First-principles data

GeSbF5 (space group P1) by r2SCAN+rVV10 and r2SCAN → highest electromechanical coupling k² in the thickness-shear mode 35.0 %, largest effective transverse piezoelectric coefficient of a clamped film 0.72 C/m², highest piezoelectric harvester figure of merit 3.2 GPa
HoAs (holmium arsenide) (space group Fm3̄m) by r2SCAN → V/N 24.1 Å³ per atom [measured: volume 24.00 Å³/atom (diffraction)]